With r²SCAN, we obtain for germanium monosulfide [Fm-3m] (lattice parameters set to GeSe values) a shear modulus (Hill average) of 40.37 GPa, a Young's modulus (Hill average) of 91.41 GPa, an elastic constant C11 of 107.9 GPa, an elastic constant C12 of 8.18 GPa and an elastic constant C44 of 35.04 GPa.
With LAK, we obtain for ordered In0.5Al1.5O3 [R3] a theoretical smallest direct gap of 4.590 eV.
With PBE+D3(BJ), we obtain for ordered Hf0.5Zr0.5Se2 [C2/m] ((100) plane strained biaxially by +1.5%) (remark: without LO-TO splitting) a highest zone-center phonon of 229 cm⁻¹.
With PET-OMat-S (machine-learned potential), we obtain for BaCaTi2O6 [P4/mmm] (+2.4% biaxial strain in the (110) plane, other dimensions held) an energy relative to the unstrained cell of 16.68 meV/atom and a mean in-plane stress, positive in tension of 8.460 GPa.
With GGA-PBE, we obtain for Pd1 Sn4 [Ccce] (-1.5% uniaxial strain parallel to [001]) a density of states within about 0.2 eV of the Fermi level of 0.361 states/eV per atom, an energy relative to the unstrained cell of 1.180 meV/atom and a uniaxial stress, positive in tension of -0.592 GPa.
Calculations on cupric oxide [P6_3/mmc] (under 1 GPa pressure) with PBE+D3(BJ) yield a volume of 12.3 Å³ per atom. Experimentally, CuO (C2/c) at ambient pressure has a volume of 9.85 Å³/atom (diffraction).
Calculations on EuGe2-type calcium disilicide with GGA-PBE yield a volume of 21.6 Å³ per atom. Measurements on it find a volume of 22.25 Å³/atom (diffraction).
Calculations on hexagonal lanthanum oxysulfide ((10-10) plane strained biaxially by -1.2%) with GGA-PBE (remark: doubtful) yield an electron effective mass of 1.08 electron masses.
With GGA-PBE, we obtain for ordered TiGe0.5Si0.5 [P4/mmm] (under 8 GPa pressure) a volume of 14.4 Å³ per atom.
With r²SCAN, we obtain for C1 Cr1 Ta1 Ti1 [P-3m1] (under 15 GPa pressure) a lattice constant a of 2.922 Å, a lattice constant c of 13.47 Å, a density of 9.766 g/cm³, a mean distance to the nearest neighbour of 2.209 Å and a mean distance from the Ti site to its 12 nearest neighbours of 2.846 Å.
Calculations on a 2D sheet of Pt1 S1 Se1 (+2% in-plane biaxial strain) with PET-OMat-S (machine-learned potential) yield an energy relative to the unstrained cell of 8.236 meV/atom and a mean in-plane stress, positive in tension of 1.631 N/m.
Calculations on C1 W1 Zr1 [P3m1] with PET-OMAD-S (machine-learned potential) yield an elastic constant C44 of 59.27 GPa, a Poisson's ratio (Hill average) of 0.339, a longitudinal speed of sound in a polycrystal of 5.268 km/s, a transverse speed of sound in a polycrystal of 2.598 km/s and an elastic Debye temperature of 359.8 K.